{"formula": "Al2NP", "sg": "R3m", "case": "S substituting for P, 14.3% S", "xc": "PBE+D3(BJ)", "lattice constant a [Å]": 3.423, "lattice constant c [Å]": 17.37, "mean distance from the doped site to its 4 nearest neighbours [Å]": 2.295, "change in volume per atom [%]": -1.069}
{"formula": "Ba2LaTaO6", "sg": "R-3", "case": "Sn substituting for Ta, 1 in 4", "xc": "DFT-PBEsol", "lattice constant a [Å]": 6.128, "lattice constant c [Å]": 14.69, "mean distance from the doped site to its 6 nearest neighbours [Å]": 2.066, "change in volume per atom [%]": 0.442}
{"formula": "CoNi2Si6", "sg": "Immm", "case": "Fe substituting for Co, 1 in 4", "xc": "DFT-r2SCAN", "lattice constant a [Å]": 3.776, "lattice constant b [Å]": 5.336, "lattice constant c [Å]": 11.34, "mean distance from the doped site to its 8 nearest neighbours [Å]": 2.291, "change in volume per atom [%]": 0.070}
{"formula": "tetragonal silver indium selenide", "case": "Zn-for-Ag substitution, dopant: Zn, 25%", "xc": "DFT-r2SCAN", "lattice constant a [Å]": 6.088, "lattice constant c [Å]": 12.10, "mean distance from the doped site to its 4 nearest neighbours [Å]": 2.492, "change in volume per atom [%]": -0.128}
{"formula": "Ge5Sn", "sg": "P2/m, No. 10", "xc": "DFT-PBEsol", "lattice constant a [Å]": 7.152, "lattice constant b [Å]": 4.123, "lattice constant c [Å]": 10.09}
{"formula": "Ti4Si3Ge", "sg": "P2/m", "xc": "DFT-PBEsol", "lattice constant a [Å]": 4.289, "lattice constant b [Å]": 3.617, "lattice constant c [Å]": 7.541}
{"formula": "KMnP (potassium manganese phosphide)", "sg": "P4/nmm, No. 129", "xc": "DFT-PBE", "remark": "not the ground state", "lattice constant a [Å]": 3.795, "lattice constant c [Å]": 10.63, "density [g/cm³]": 2.712, "mean distance to the nearest neighbour [Å]": 2.616, "shortest distance between two atoms [Å]": 2.289, "expt.": "a = 4.25 Å (295 K, neutron powder diffraction)"}
{"formula": "ZnAl2Se2Te2", "sg": "C2, No. 5", "xc": "DFT-PBEsol", "lattice constant a [Å]": 8.060, "lattice constant b [Å]": 11.21, "lattice constant c [Å]": 5.785, "β of the conventional cell [°]": 133.9}
{"formula": "spinel cadmium thioaluminate", "xc": "DFT (LDA)", "lattice constant a [Å]": 10.18, "density [g/cm³]": 3.709, "mean distance to the nearest neighbour [Å]": 2.417, "mean distance from S to its 4 nearest neighbours [Å]": 2.421, "expt.": "a = 10.24 Å (spinel, phase made at high pressure), density = 3.65 g/cm³ (spinel, high-pressure phase, made at 4.5 GPa and 400 C, X-ray density)"}
{"formula": "W3GeSi5", "sg": "Cm, No. 8", "xc": "DFT-PBE", "lattice constant a [Å]": 8.570, "lattice constant b [Å]": 3.251, "lattice constant c [Å]": 9.753}
{"formula": "open-framework silicon (Si24)", "xc": "DFT-PBEsol", "lattice constant a [Å]": 3.822, "lattice constant b [Å]": 10.70, "lattice constant c [Å]": 12.66, "expt.": "a = 3.815, b = 10.684, c = 12.628 Å (single crystal, 100 K, single-crystal X-ray diffraction, on the paper's own axes)"}
{"formula": "inverse Heusler Mn2RuSi", "sg": "F-43m, No. 216", "xc": "DFT-PBEsol", "remark": "doubtful", "lattice constant a [Å]": 5.717, "expt.": "a = 5.826 Å"}